First-principles data

[PBE+D3(BJ)] MgI2 (magnesium diiodide), 2D form, -0.8% in-plane uniaxial strain perpendicular to the shortest lattice vector: ionization potential (IP) = 6.30 eV
[PET-OMAD-S (machine-learned potential)] LaScPb [I4/mmm, #139]: bulk modulus B_0 = 50 GPa
[revTPSS] Ba2SnPbO6 [P4/mmm, #123] (remark: doubtful): DOS near E_F (about ±0.2 eV) = 0.041 states/eV per atom
[HSE06@PBE] CaCl2 (calcium dichloride), 2D form: E_vac − E_CBM = 1.59 eV
[GGA-PBEsol] InGaAlAs3 [Cm]: average volume per atom = 24.4 Å³ per atom
[GGA-PBE] ZrTi2 [P6/mmm, #191], under biaxial strain of +1.5% in the (0001) plane: minimum optical phonon frequency ω_min at the Γ point (imaginary modes negative) = 117.8 cm-1
[GGA-PBEsol] LaIr3 [R-3m]: a = 5.347 Å, cell length c = 26.39 Å, density = 16.37 g/cm³, average nearest-neighbor distance ⟨d_NN⟩ = 2.737 Å; vs expt.: a = 5.32, c = 26.34 Å (rhombohedral PuNi3 type, hexagonal setting, diffraction)
[GFN1-xTB (tight binding)] 4H-germanium, at a pressure of 6 GPa: average volume per atom = 22.6 Å³ per atom; vs expt.: Ge (Fd-3m) at ambient pressure: volume = 22.63 Å³/atom (diffraction)
[r²SCAN] La3AgSnS7 [P63]: ΔH_f = -1.77 eV per atom
[PBE+D3(BJ)] SnGeSe4 [P-3m1, #164], applied [0001]–[1-100] shear of +4.5%: average nearest-neighbor distance ⟨d_NN⟩ = 2.653 Å, maximum first-shell Se–neighbour separation r_max = 2.715 Å
[GGA-PBE] HfZrSe4, sheet: E_vac − E_CBM = 5.06 eV
[rSCAN] W [Im-3m]: DOS near E_F (about ±0.2 eV) = 0.442 states/eV per atom, average v_F = 8.232 10⁵ m/s
[revPBE] Ge2SiC2 [R3m, #160] (remark: doubtful: it includes the strain energy of another functional's geometry): ΔH_f = 0.75 eV per atom
[PBE+D3(BJ)] NiNbS4 [P-6m2, #187], under biaxial strain of +2.4% in the (0001) plane: DOS near E_F (about ±0.2 eV) = 0.537 states/eV per atom, elastic strain energy = 12.51 meV/atom, average in-plane stress (σ_xx + σ_yy)/2 (tensile > 0) = 4.805 GPa
[GGA-PBE] Re2MoO9 [Cmmm], on the lattice of W2MoO9: average nearest-neighbor distance ⟨d_NN⟩ = 1.905 Å, ⟨d⟩ from the Re site to its 6 NNs = 1.909 Å
[SevenNet-l3i5 (machine-learned potential)] Mg3Zn2O5 [R-3m, #166]: minimum optical phonon frequency ω_min at the Γ point (imaginary modes negative) = 90.59 cm-1
[GGA-PBEsol] VCr3B3C [Amm2, #38], under biaxial strain of -1.6% in the (001) plane: a = 5.673 Å, cell parameter along the b axis = 2.887 Å, cell length c = 7.814 Å, density = 6.523 g/cm³, average nearest-neighbor distance ⟨d_NN⟩ = 1.914 Å, min. V–1NN distance = 2.140 Å
[PET-OMAD-S (machine-learned potential)] YSc6InN8 [C2/m, #12]: average volume per atom = 11.7 Å³ per atom
[rigid-ion Morse (force field)] Ge3SiO8 [R-3, #148], under biaxial strain of -1.2% in the (0001) plane: elastic strain energy = 4.156 meV/atom, average in-plane stress (σ_xx + σ_yy)/2 (tensile > 0) = -6.470 GPa
[rev-vdW-DF2] WV2MoO10, 2D form, biaxial in-plane strain ε = +1%: magnetization M = 0.14 μ_B/atom
[PET-OMat-S (machine-learned potential)] tetragonal PbTiO3 [P4mm], -1.5% biaxial strain in the (110) plane (remark: doubtful: it relaxed to a cell whose proportions differ from the given one's by over 8%): average volume per atom = 13.7 Å³ per atom; vs expt.: unstrained PbTiO3 (P4mm): volume = 12.67 Å³/atom (158 K, diffraction)
[SevenNet-0 (machine-learned potential)] Pb2ZrTiO6 [Pmm2]: average volume per atom = 14.5 Å³ per atom
[GGA-PBEsol] Co11Pd3 [P3m1, #156], under biaxial strain of -2.4% in the (0001) plane: magnetization M = 1.39 μ_B/atom
[TPSS] La2TiCoO6 [Fm-3m, #225], at a pressure of 16 GPa: DOS near E_F (about ±0.2 eV) = 0.216 states/eV per atom, spin polarization around the Fermi energy = 96.72 %, maximum local spin moment = 0.880 μB; vs expt.: La2TiCoO6 (P21/c) at ambient pressure: ordered moment = 2.88 μB (for Co, 1.5 K, neutron powder diffraction)
[rev-vdW-DF2+U] TiCr3O6 [R3, #146] (remark: doubtful): magnetization M = 0.20 μ_B/atom
[GGA-PBE] TiSnS4, 2D form, biaxial in-plane strain ε = +4.8%: ionization potential (IP) = 6.54 eV
[HSE06@PBE] K2HfF6 (potassium hafnium fluoride) [C2/c, #15], under biaxial strain of +1% in the (001) plane: computed VBM–CBM gap = 9.17 eV
[vdW-DF] KI3 (potassium triiodide) [I4/mmm, #139] (remark: doubtful): DOS near E_F (about ±0.2 eV) = 1.028 states/eV per atom
[DFT-LDA] GeSn3O4 [Cm, #8]: computed smallest valence-to-conduction band gap at the same k-point = 1.781 eV
[GGA-PBE] InAgO [P4/mmm, #123]: ΔH_f = -0.24 eV per atom
[GGA-PBEsol] RuCo4Si10 [I4/mmm, #139] (remark: doubtful: it includes the strain energy of another functional's geometry): ΔH_f = -0.51 eV per atom
[rev-vdW-DF2] MoReTe4 [Cm, #8]: DOS near E_F (about ±0.2 eV) = 0.420 states/eV per atom